Computed values

hexagonal WSeTe (P6̄m2), neutral Se antisite on the Te site (SeTe), calculated in a cell of 24 atoms by HSE06@PBE -> calculated widest gap near the Fermi level 1.042 eV, calculated gap between filled and empty levels 1.042 eV
monoclinic Hf₂WTiC₄ (C2/m), (010) surface plane, 7.9 Å thick by r²SCAN -> density of states within about 0.2 eV of the Fermi level 0.282 states/eV per atom
tetragonal Sc₃GaN₄ (I4/mmm), (100) surface plane, 11.2 Å thick by HSE -> electron affinity 2.40 eV
Mo4S5Te2Se (Pm) by PBE+D3(BJ) -> mean distance from Se to its 3 nearest neighbours 2.518 Å, mean distance from Te to its 3 nearest neighbours 2.704 Å
SnGeCr₂Te₆, two-dimensional structure by GGA-PBE (remark: doubtful: the cell and its end members may not have kept one structure) -> energy of mixing from GeCrTe3 and SnCrTe3 as such sheets 3.699 meV/atom
PtTe2 (P-3m1), (11-20) surface, 6.1 Å film by GGA-PBEsol -> surface energy 0.81 J/m2
Hf2ZrTiN4Br4 (Fmm2) by rev-vdW-DF2 -> calculated smallest direct gap 1.440 eV
orthorhombic TiMoGe₂Si₂ (F222), (110) surface plane, 8.4 Å thick by GGA-PBE -> density of states within about 0.2 eV of the Fermi level 0.578 states/eV per atom
triclinic AlInGaSb₃ (P1) by PET-OMAD-S (machine-learned potential) -> longitudinal speed of sound in a polycrystal 3.800 km/s, transverse speed of sound in a polycrystal 2.073 km/s, elastic Debye temperature 220.1 K
zinc-blende GaAs (F-43m), neutral As vacancy, 32-atom cell by GGA-PBE -> mean outward shift of the defect site's first shell of neighbours -0.127 Å, largest shift of a host atom 0.510 Å
orthorhombic Sr₂HfO₄ (Pbam) by SevenNet-l3i5 (machine-learned potential) -> volume 15.1 Å³/atom
tetragonal TiNbN₂ (I4₁/amd) by GGA-PBEsol -> density of states within about 0.2 eV of the Fermi level 0.437 states/eV per atom
cubic LiRh₂As (Fm3̄m), Pt atom occupying a Rh lattice site (PtRh), 1 out of 16 by GGA-PBEsol -> lattice constant a 5.866 Å, mean distance from the doped site to its 8 nearest neighbours 2.569 Å, change in volume per atom 0.807 %
tetragonal dihafnium silicide (I4/mcm), neutral H interstitial (Hᵢ), calculated in a cell of 24 atoms by GGA-PBE -> density of states within about 0.4 eV of the Fermi level 0.389 states/eV per atom
tetragonal Nb₂Mo₃ (I4/mmm), (110) surface plane, 9.0 Å thick by r²SCAN -> work function 4.44 eV
cubic VPtSi (F4̄3m), (110) surface plane, 6.1 Å thick by PET-OMat-S (machine-learned potential) -> surface energy 1.71 J/m2
Ga3AlAs2P2 (Cm), (010) surface, 5.9 Å film by HSE06@PBE -> calculated smallest direct gap 1.189 eV
monoclinic Si₃GeC₂ (Cc), (010) surface plane, 15.1 Å thick by GGA-PBEsol -> calculated band gap 0.00 eV
Au5Ag, (110) film, about 8 Å thick ({210} on the underlying cubic axes), with Pt for the outermost Au by rev-vdW-DF2 (remark: doubtful) -> density of states within about 0.2 eV of the Fermi level 0.382 states/eV per atom
cubic WMn₂Sn (Fm3̄m), (110) surface plane, 4.3 Å thick by PET-OMat-S (machine-learned potential) -> surface energy 1.46 J/m2
BaH2 (Pnma), Ca substituting for Ba, 1 in 8 by r²SCAN -> calculated widest gap near the Fermi level 3.105 eV, calculated gap between filled and empty levels 3.105 eV
monoclinic SnPtSe₄ (C2/m), two-dimensional structure, number of layers: 2 by HSE -> calculated band gap 1.26 eV
rhombohedral MgHg₃Zn₄S₈ (R3m) by r²SCAN -> electron effective mass 0.14 m_e
monoclinic Ga₂Al₃P₂As₃ (Cm) by PET-OMat-S (machine-learned potential) -> volume 22.5 Å³/atom
monoclinic In₅GaSe₆ (Cm) by PET-OMAD-S+D3(BJ) (machine-learned potential) -> shear modulus (Hill average) 18.62 GPa, Young's modulus (Hill average) 47.48 GPa, Poisson's ratio (Hill average) 0.275
rhombohedral HfZr₃TiN₅ (R3m) by PET-MAD-S 1.6 (machine-learned potential) -> elastic constant C44 173.1 GPa, Poisson's ratio (Hill average) 0.238
monoclinic Sb₂SeTe₂ (C2/m), (010) surface plane, 6.3 Å thick by GGA-PBE -> ionization potential 4.37 eV
orthorhombic Hf₂TiC₃ (Immm), (001) surface plane, 14.3 Å thick by GGA-PBE -> work function 2.98 eV
hawleyite (cadmium sulphide) by PET-OMAD-S+D3(BJ) (machine-learned potential) -> bulk modulus 65 GPa [lab value: CdS (wurtzite, P63mc): bulk modulus 62.7 GPa]
tetragonal AlIn (P4/mmm), (101) surface plane, 10.3 Å thick by DFT-LDA -> density of states within about 0.2 eV of the Fermi level 0.477 states/eV per atom
monoclinic WMoSe₄ (C2/m), two-dimensional structure, number of layers: 2 by optB88-vdW -> calculated band gap 1.16 eV [lab value: Mo0.5W0.5Se2 (monolayer, P63/mmc): optical gap 1.57 eV (monolayer, 300 K, photoluminescence)]
NbWSe4 (Pmma), As substituting for Se (next to 1 Nb and 2 W), 1 in 16 by PBE+D3(BJ) -> density of states within about 0.4 eV of the Fermi level 0.508 states/eV per atom